| Formula | Space group | Theory | Bulk modulus B$_{0}$ [GPa] | experiment |
|---|---|---|---|---|
| SbB3O6 | C2 | r2SCAN | 59 | - |
| Li$_{8}$BaPd$_{4}$ intermetallic | #139 | r2SCAN | 42 | - |
| La$_{3}$Te$_{4}$ (lanthanum telluride) | #220 | PBEsol | 59 | bulk modulus 50 GPa (experimental value quoted in Table 1) |
| Ti2Ni2Sn | P42/mnm | r2SCAN | 158 | - |